Simulation summary

| Compound | Symmetry | Case | observed | Theory | Result |
|---|---|---|---|---|---|
| ordered Cd$_{0.5}$Hg$_{0.5}$S | No. 115 | -1.5% biaxial strain in the (001) plane | - | DFT (PBEsol) | lattice constant a 4.089 Å; lattice constant c 5.971 Å; density 6.273 g/cm³; mean distance to the nearest neighbour 2.526 Å; shortest distance from Cd to its first shell of neighbours 2.521 Å; longest distance from Cd to its first shell of neighbours 2.521 Å |
| chalcopyrite zinc germanium arsenide | - | - | a = 5.672, c = 11.153 Å (chalcopyrite, 298 K), density = 5.32 g/cm³ (chalcopyrite) | DFT (PBEsol) | lattice constant a 5.661 Å; lattice constant c 11.20 Å; density 5.327 g/cm³; mean distance to the nearest neighbour 2.441 Å; shortest distance from Zn to another atom 2.439 Å |
| Al$_{2}$NP | No. 156 | - | - | DFT (PBE) | lattice constant a 3.493 Å; lattice constant c 5.800 Å; density 2.682 g/cm³; mean distance to the nearest neighbour 2.041 Å; shortest distance from N to its first shell of neighbours 1.914 Å; longest distance from N to its first shell of neighbours 2.074 Å |
| VWN$_{2}$Se$_{2}$ | No. 123 | -1.5% biaxial strain in the (001) plane | - | PBE+D3(BJ) | lattice constant a 3.969 Å; lattice constant c 5.229 Å; density 8.481 g/cm³; mean distance to the nearest neighbour 2.195 Å; shortest distance from Se to its first shell of neighbours 2.615 Å; longest distance from Se to its first shell of neighbours 2.807 Å |
| KLaZrTiO6 | I-4 | -1.5% biaxial strain in the (001) plane | - | r2SCAN meta-GGA | lattice constant a 5.538 Å; lattice constant c 8.245 Å; density 5.426 g/cm³; mean distance to the nearest neighbour 2.097 Å; shortest distance from O to its first shell of neighbours 1.944 Å; longest distance from O to its first shell of neighbours 2.111 Å |
| GdIr2Si | Pnma | - | - | PBE+U | lattice constant a 7.098 Å; lattice constant b 7.044 Å; lattice constant c 5.520 Å |
| aluminum niobate (AlNbO$_{4}$) | No. 115 | at 5 GPa | - | DFT (PBE) | lattice constant a 3.382 Å; lattice constant c 5.139 Å; density 5.194 g/cm³; mean distance to the nearest neighbour 1.902 Å; shortest distance from O to its first shell of neighbours 1.901 Å; longest distance from O to its first shell of neighbours 1.903 Å |
| ordered MnS$_{0.5}$Se$_{0.5}$ | No. 99 | - | - | rVV10 | lattice constant a 3.974 Å; lattice constant c 5.296 Å; density 4.387 g/cm³; mean distance to the nearest neighbour 2.391 Å; shortest distance from Se to its first shell of neighbours 2.490 Å; longest distance from Se to its first shell of neighbours 2.490 Å |
| GaAlAsSb | No. 160 | +0.8% biaxial strain in the (0001) plane | - | DFT (PBEsol) | lattice constant a 4.222 Å; lattice constant c 20.44 Å; density 4.632 g/cm³; mean distance to the nearest neighbour 2.523 Å; shortest distance from Ga to its first shell of neighbours 2.548 Å; longest distance from Ga to its first shell of neighbours 2.646 Å |
| CrMnTe$_{2}$ | No. 58 | +0.75% biaxial strain in the (001) plane | - | DFT-LDA | lattice constant a 5.945 Å; lattice constant b 6.721 Å; lattice constant c 3.824 Å; density 7.872 g/cm³; mean distance to the nearest neighbour 2.671 Å; shortest distance from Te to its first shell of neighbours 2.669 Å |
| Ge3Si7 | Imm2 | -1.6% biaxial strain in the (001) plane | - | DFT (PBEsol) | lattice constant a 3.827 Å; lattice constant b 3.829 Å; lattice constant c 27.80 Å; density 3.380 g/cm³; mean distance to the nearest neighbour 2.355 Å; shortest distance from Si to its first shell of neighbours 2.342 Å |
| barium manganese arsenide (BaMn$_{2}$As$_{2}$) | No. 139 | - | a = 4.169, c = 13.473 Å (tetragonal ThCr2Si2-type, single crystal, 293 K, single-crystal x-ray diffraction) | DFT (PBEsol) | lattice constant a 4.004 Å; lattice constant c 13.02 Å; density 6.317 g/cm³; mean distance to the nearest neighbour 2.633 Å; shortest distance from As to its first shell of neighbours 2.446 Å; longest distance from As to its first shell of neighbours 2.446 Å |